compound	space group	system	functional	remark	result	lab value
O'3-sodium nickelate	C2/m, #12	-	HSE06+D3	-	G (polycrystalline average) 92.5 GPa; orientation-averaged Young's modulus 228 GPa; aggregate Poisson's ratio 0.232; elastic stiffness c11 244 GPa; elastic stiffness c12 77.9 GPa; elastic stiffness c13 66.0 GPa	-
cubic BAs	F-43m	-	rev-vdW-DF2	-	G (polycrystalline average) 126 GPa; orientation-averaged Young's modulus 287 GPa; aggregate Poisson's ratio 0.141; elastic stiffness c11 268 GPa; elastic stiffness c12 65.7 GPa; elastic stiffness c13 65.7 GPa	shear modulus 128 GPa (cubic), Young's modulus 388 GPa (cubic, single crystal), Poisson's ratio 0.22 (cubic), C11 285 GPa (cubic, single crystal, 298 K), C12 76 GPa (single crystal, 295 K, picosecond interferometry)
wittichenite Cu$_{3}$BiS$_{3}$	-	at the r2SCAN geometry	an optimally tuned hybrid with spin-orbit coupling	-	calculated direct band gap 1.50 eV	Cu3BiS3 (P212121): smallest direct gap 1.18 eV (film, 80 K, optical absorption onset)
B20 iron germanide	P2$_{1}$3, #198	-	DFT (r2SCAN)	-	longitudinal acoustic velocity (v$_{L}$) 4.89 km/s; shear sound velocity 2.86 km/s; θ$_{Debye}$ 399 K	Debye temperature 390 K (cubic B20, single crystal, calorimetric, low-temperature specific heat)
rhombohedral Bi2Te3	R-3m	-	SCAN	without LO-TO splitting	highest Γ-point phonon frequency 140 cm⁻¹	highest zone-centre phonon 134 cm⁻¹ (single crystal, 298 K, A1g Raman mode, bulk, Raman spectroscopy)
Na2Ga2GeS6	Fdd2	-	r2SCAN0	-	calculated bandgap energy 5.0 eV	band gap 3.1 eV (orthorhombic)
helvine (Mn$_{4}$Be$_{3}$Si$_{3}$O$_{12}$S)	-	-	DFT (PBE)	-	spin moment of manganese 3.94 μB	-
InRbS$_{2}$	C2/c, #15	-	HSE06+D3	-	formation energy per atom -1.1 eV/atom	-
defect chalcopyrite zinc indium telluride	-	-	vdW-DF3-opt2	-	lattice parameter a 6.168 Å; c lattice constant 12.348 Å	a = 6.11, c = 12.22 Å
BaV$_{2}$O$_{6}$·H$_{2}$O	P2$_{1}$2$_{1}$2$_{1}$, #19	-	DFT (PBEsol)	-	calculated direct band gap 3.17 eV	-
potassium iodide (KI)	Fm$\bar{3}$m, #225	-	DFT (r2SCAN)	-	static relative permittivity 5	static permittivity 5.1 (table mostly at 300 K)
rock-salt lead(II) telluride	-	-	OFR2	-	lattice parameter a 6.457 Å	a = 6.462 Å (cubic, 299 K)
Ce$_{15}$B$_{8}$N$_{25}$	R$\bar{3}$c, #167	-	r2SCANh	-	lattice parameter a 14.233 Å; c lattice constant 20.905 Å	a = 14.5, c = 21.155 Å (diffraction)
rhombohedral boron carbide	-	at the r2SCAN geometry	G0W0 from r2SCAN	-	calculated bandgap energy 2.7 eV	band gap 2.0 eV (icosahedral)
MnCoNiLi$_{3}$O$_{6}$	C2, #5	-	optB88-vdW	-	spin moment of nickel 1.43 μB; spin moment of manganese 2.42 μB	-
Th2S3	Pnma	-	HSE06+D3	-	net magnetic moment μ 0.0 μB per atom	-
rhodium silicide (RhSi)	P2$_{1}$/c, #14	-	DFT (PBE)	-	calculated bandgap energy 0.0 eV	-
Ni$_{2}$Ti$_{4}$O	Fd$\bar{3}$m, #227	-	HSEsol	-	net magnetic moment μ 0.5 μB per atom	-
wurtzite zinc(II) oxide	P6$_{3}$mc, #186	-	B3LYP	of the electrons alone, at long wavelengths	refraction index 1.94; linear birefringence 0.0151	refractive index 2 (zincite), size of the birefringence 0.016 (hexagonal, at 589 nm)
A15 SnV$_{3}$	-	-	DFT (PBE)	-	lattice parameter a 4.962 Å	a = 4.97 Å (diffraction)
yttrium nickel borocarbide (YNi$_{2}$B$_{2}$C)	I4/mmm, #139	-	r2SCANh	-	net magnetic moment μ 0.0 μB per atom	-
CrNaSi$_{2}$O$_{6}$ pyroxene	-	-	revPBE	in its own antiferromagnetic order	net magnetic moment μ 0.0 μB per atom	-
cubic titanium dihydride	-	-	SCAN	-	formation energy per atom -0.6 eV/atom	formation enthalpy -144 kJ/mol (cubic, 298 K)
VPbO$_{3}$Cl	Pnma, #62	-	LAK	-	calculated direct band gap 2.76 eV	band gap 2.25 eV (powder, diffuse reflectance)
LiF	Fm-3m	-	hybrid DFT (HSE06)	-	clamped-ion dielectric permittivity ε(∞) 1.96	electronic permittivity 1.96
M'-yttrium tantalate	P2/c, #13	-	hybrid DFT (HSE06)	-	volume per atom 12 Å³ per atom	volume 12.21 Å³/atom (diffraction)
NiYGe$_{3}$	Cmmm, #65	-	HSE06+D3	-	volume per atom 17 Å³ per atom	-
rhodium triantimonide (RhSb$_{3}$)	Im$\bar{3}$, #204	-	LAK	-	incompressibility 80 GPa	bulk modulus 95 GPa (skutterudite)
Bi2Ga4O9	Pbam	-	BEEF-vdW	-	elastic stiffness c33 186 GPa; elastic stiffness c44 58.5 GPa; elastic stiffness c66 66.2 GPa	-
KV4O10	Cmcm	-	optB88-vdW	-	spin moment of vanadium 0.20 μB	-
B2 TiCo	Pm-3m	-	PBE+D3	-	volume per atom 13 Å³ per atom	-
Ca2AlNbO6	P21/c	-	HSE06+D3	-	lattice parameter a 5.307 Å; cell length b 5.372 Å; c lattice constant 9.206 Å; β 125.07 °	a = 5.378, b = 5.415 Å (X-ray powder diffraction, on the paper's own axes)